At the DFT (PBEsol) level, SnC7 [Pmm2] (at 2 GPa) shows a volume of 7.7 Å³ per atom.
According to DFT (PBE), orthorhombic ordered Sc$_{0.5}$In$_{0.5}$N [Pmmn] has a volume of 12.3 Å³ per atom.
As measured, BeSO4 (I-4) has a volume of 11.59 Å³/atom (diffraction). At the r2SCAN meta-GGA level, cubic BeSO$_4$ [F$\bar{4}$3m] shows a volume of 14.7 Å³ per atom.
Measurements on Te (P3221) find a volume of 33.77 Å³/atom (diffraction). At the DFT (PBEsol) level, trigonal Te [P3221] shows a volume of 31.7 Å³ per atom.